Calculated properties

Task: estimate the RPA@r2SCAN result for NiNb (P4/mmm, tetragonal).
Answer: formation energy -0.14 eV per atom
In experiments on Nb6.5Ni6.5 (alloy, R-3m), the formation enthalpy is -293.8 kJ/mol, or -0.2342 eV/atom (calorimetry).

Task: estimate the PBEsol result for Ga4N2PAs (Cm) (+1.12% shear strain between [010] and [100]).
Answer: calculated band gap 0.00 eV